First-principles data

When ZnSe in Fm-3m is calculated with DFT (PBEsol), the ρ is 6.526 g/cm^3, the avg. NN distance rNN is 2.638 angstrom, the cell length a is 5.277 angstrom and the ⟨d⟩ from the Se site to its 6 NNs is 2.638 angstrom. In the lab, ZnSe (zincblende, F-43m) shows a density of 5.27 g/cm³. When Cu3Sn in P63/mmc is calculated with DFT (PBEsol), the ρ is 9.284 g/cm^3, the avg. NN distance rNN is 2.601 angstrom, the cell length a is 5.492 angstrom, the c-axis lattice parameter is 4.236 angstrom and the shortest Sn nearest-neighbor distance is 2.710 angstrom. As measured, Cu3Sn (phase not stated) has a density of 8.9 g/cm³ (298 K). When Nb2S3Se in P3m1 is calculated with PBE+D3(BJ), the ρ is 5.164 g/cm^3 and the avg. NN distance rNN is 2.485 angstrom. When VBN2 in P-6m2, #187 is calculated with rVV10 (remark: not the ground state), the ρ is 3.111 g/cm^3, the avg. NN distance rNN is 1.716 angstrom, the cell length a is 2.972 angstrom and the ⟨d⟩ from the V site to its 3 NNs is 1.716 angstrom. When Hf2CN in P4/mmm, #123 is calculated with DFT (PBEsol), the ρ is 13.52 g/cm^3 and the avg. NN distance rNN is 2.274 angstrom. When Ta2CrC2 in R-3m, #166 is calculated with DFT (PBEsol), the ρ is 12.57 g/cm^3, the avg. NN distance rNN is 2.112 angstrom, the cell length a is 3.093 angstrom, the c-axis lattice parameter is 20.93 angstrom and the ⟨d⟩ from the Cr site to its 6 NNs is 2.101 angstrom. When SnGe2WO8 in Cmm2, #35 is calculated with DFT (PBEsol), the ρ is 7.356 g/cm^3, the avg. NN distance rNN is 1.955 angstrom, the cell length a is 6.465 angstrom, the unit cell dimension b is 6.466 angstrom, the c-axis lattice parameter is 6.219 angstrom and the ⟨d⟩ from the W site to its 6 NNs is 1.977 angstrom. When ordered Al1.5Ga0.5O3 in R3, #146 is calculated with DFT (PBE), the ρ is 4.500 g/cm^3, the avg. NN distance rNN is 1.889 angstrom, the cell length a is 4.877 angstrom, the c-axis lattice parameter is 13.26 angstrom and the ⟨d⟩ from the Al site to its 6 NNs is 1.939 angstrom. We ran DFT (PBE) on MgB2SnO6 in R-3 and found that its ρ is 4.356 g/cm^3, its avg. NN distance rNN is 1.533 angstrom, its cell length a is 4.766 angstrom, its c-axis lattice parameter is 15.15 angstrom and its ⟨d⟩ from the Mg site to its 6 NNs is 2.133 angstrom. When it is measured, a = 4.707, c = 14.93 Å (diffraction). We ran DFT (PBE) on Ce2RuAlO6 in I4/m, #87 and found that its ρ is 7.284 g/cm^3, its avg. NN distance rNN is 2.008 angstrom, its cell length a is 5.408 angstrom, its c-axis lattice parameter is 7.862 angstrom and its ⟨d⟩ from the Ce site to its 8 NNs is 2.558 angstrom. We ran DFT (PBEsol) on Mn3CuF8 in P2/m and found that its ρ is 4.281 g/cm^3, its avg. NN distance rNN is 2.011 angstrom, its cell length a is 4.776 angstrom, its unit cell dimension b is 3.250 angstrom, its c-axis lattice parameter is 9.504 angstrom and its cell angle beta (conventional cell) is 90.15 °. When TiSi2N4 in R3m, #160 is calculated with DFT (PBEsol), the ρ is 4.123 g/cm^3, the avg. NN distance rNN is 1.863 angstrom, the cell length a is 5.642 angstrom, the c-axis lattice parameter is 14.03 angstrom and the first-shell ⟨d⟩ at the Ti site is 1.966 angstrom. We ran DFT (r2SCAN) on Co2AlO4 in Imma, #74 (remark: not the ground state) and found that its ρ is 5.114 g/cm^3, its avg. NN distance rNN is 1.915 angstrom, its cell length a is 5.657 angstrom, its unit cell dimension b is 5.722 angstrom, its c-axis lattice parameter is 8.379 angstrom and its first-shell ⟨d⟩ at the Co site is 1.966 angstrom. When cubic BaTiO3 in Pm-3m (+2% biaxial strain in the (001) plane) is calculated with DFT (PBE), the ρ is 5.778 g/cm^3, the avg. NN distance rNN is 2.187 angstrom, the smallest first-neighbour distance of oxygen is 1.986 angstrom, the maximum first-shell bond length around oxygen is 2.054 angstrom and the out-of-plane strain normal to (001) is -1.365 %. Experimentally, unstrained BaTiO3 (cubic perovskite, Pm-3m) has a density of 6 g/cm³. We ran DFT (PBEsol) on NiAg in R-3m and found that its ρ is 10.19 g/cm^3, its avg. NN distance rNN is 2.662 angstrom, its cell length a is 2.693 angstrom, its c-axis lattice parameter is 12.96 angstrom and its ⟨d⟩ from the Ag site to its 12 NNs is 2.677 angstrom. When NaMnF3 in Pm-3m, #221 is calculated with DFT (PBEsol), the ρ is 3.216 g/cm^3, the avg. NN distance rNN is 2.228 angstrom, the cell length a is 4.115 angstrom and the ⟨d⟩ from the Na site to its 12 NNs is 2.910 angstrom. In the lab, NaMnF3 (Pnma) shows a density of 3.48 g/cm³.